- Cu₂NF [P4̄m2], (001) plane strained biaxially by -2.4%: r²SCAN D(E) averaged from about 0.2 eV below to about 0.2 eV above EF 0.318 states/eV per atom, average electron speed at the Fermi level 3.548 10⁵ m/s
- NaBi2 [Fd-3m]: revPBE (remark: doubtful) D(E) averaged from about 0.2 eV below to about 0.2 eV above EF 0.623 states/eV per atom
- WBiI [P6̄m2], at 4 gigapascals: rev-vdW-DF2 D(E) averaged from about 0.2 eV below to about 0.2 eV above EF 0.873 states/eV per atom
- Ag₆GaSb [Pmm2], uniaxial [100] strain of -2.25%: PBE+D4 D(E) averaged from about 0.2 eV below to about 0.2 eV above EF 0.295 states/eV per atom
- Ti2TaPd3Ge3 [Amm2], +1.5% biaxial strain in the (100) plane: PBE D(E) averaged from about 0.2 eV below to about 0.2 eV above EF 0.549 states/eV per atom, elastic strain energy 4.429 meV/atom, mean in-plane normal stress in the tension-positive convention 2.792 GPa
- Si2C3 [R3m], at 1.5 GPa: LDA (remark: doubtful: the cell's symmetry or starting geometry may have kept it from a lower structure) D(E) averaged from about 0.2 eV below to about 0.2 eV above EF 0.187 states/eV per atom
- nickel oxide (NiO) [Fm3̄m]: SCAN (remark: doubtful) D(E) averaged from about 0.2 eV below to about 0.2 eV above EF 0.875 states/eV per atom, average electron speed at the Fermi level 4.267 10⁵ m/s
- Zr2Ta2WRe [C2/m]: PBE+rVV10L D(E) averaged from about 0.2 eV below to about 0.2 eV above EF 0.611 states/eV per atom
- cubic SRO [Pm3̄m]: PBEsol D(E) averaged from about 0.2 eV below to about 0.2 eV above EF 0.594 states/eV per atom, DOS spin polarization near EF 8.03 %, largest local magnetic moment (spin contribution) 0.752 μB [experiment: SrRuO3 (Pnma): ordered moment 1.4 μB (for Ru, at a low temperature, by neutron diffraction, on a powder)]
- NiAu₂Sn [F4̄3m]: PBE D(E) averaged from about 0.2 eV below to about 0.2 eV above EF 0.571 states/eV per atom, average electron speed at the Fermi level 6.092 10⁵ m/s
- Nb₄W₃Mo [Pm]: optB88-vdW D(E) averaged from about 0.2 eV below to about 0.2 eV above EF 0.611 states/eV per atom
- NiIn₄AuSn₄ [C2]: PBE (remark: doubtful) D(E) averaged from about 0.2 eV below to about 0.2 eV above EF 0.302 states/eV per atom
- PdIr [R3̄m], (0001) plane strained biaxially by +1.2%: PBEsol (remark: doubtful: the average over energy may be far from the value at the Fermi level itself, and can even change the other way) D(E) averaged from about 0.2 eV below to about 0.2 eV above EF 1.221 states/eV per atom
- BaSrFeBiSe₆ [F4̄3m], at 1.5 gigapascals: PBEsol D(E) averaged from about 0.2 eV below to about 0.2 eV above EF 0.828 states/eV per atom, DOS spin polarization near EF -27.58 %, largest local magnetic moment (spin contribution) 2.358 μB
- GeSn₇ [P4̄3m]: PW91 (remark: doubtful) D(E) averaged from about 0.2 eV below to about 0.2 eV above EF 0.094 states/eV per atom
- tetragonal tungsten disilicide, uniaxial [100] strain of -2.25%: WC D(E) averaged from about 0.2 eV below to about 0.2 eV above EF 0.104 states/eV per atom, elastic strain energy 8.715 meV/atom, uniaxial stress (tension positive) -9.091 GPa
- LuTi₂S₄I [P4/mmm]: LDA D(E) averaged from about 0.2 eV below to about 0.2 eV above EF 0.481 states/eV per atom
- molybdenum (Mo): r²SCAN D(E) averaged from about 0.2 eV below to about 0.2 eV above EF 0.562 states/eV per atom, average electron speed at the Fermi level 8.282 10⁵ m/s, shear modulus (VRH average) 123.0 GPa, VRH Young's modulus 320.7 GPa, C11 487.9 GPa, C12 164.6 GPa [experiment: shear modulus 116 GPa (bcc), Young's modulus 324 GPa (bcc), C11 463.7 GPa (single crystal, 273 K), C12 176 GPa (bcc, single crystal, 298 K)]
- Au₄PbSiP₂Bi₂ [Amm2], in the Au₄PbSiP₂Sb₂ lattice: PBEsol D(E) averaged from about 0.2 eV below to about 0.2 eV above EF 0.356 states/eV per atom
- In₂Al₂N₃P [Pmm2], (001) plane strained biaxially by +1.5%: r²SCAN D(E) averaged from about 0.2 eV below to about 0.2 eV above EF 0.054 states/eV per atom, elastic strain energy 2.965 meV/atom, mean in-plane normal stress in the tension-positive convention 2.111 GPa
- Ti₃AlN₄ [Pm3̄m]: rSCAN D(E) averaged from about 0.2 eV below to about 0.2 eV above EF 0.377 states/eV per atom
- Zr₂Ti₂NbN₅ [C2/m], (001) plane strained biaxially by -3%: r²SCAN D(E) averaged from about 0.2 eV below to about 0.2 eV above EF 0.363 states/eV per atom, elastic strain energy 34.59 meV/atom, mean in-plane normal stress in the tension-positive convention -17.49 GPa
- TaZrSe₄ [P2/m], in the TaPtSe₄ lattice: AM05 D(E) averaged from about 0.2 eV below to about 0.2 eV above EF 0.400 states/eV per atom
- MnGaAlSe₄, 2D sheet: PBEsol D(E) averaged from about 0.2 eV below to about 0.2 eV above EF 0.254 states/eV per atom, DOS spin polarization near EF 24.41 %, largest local magnetic moment (spin contribution) 3.932 μB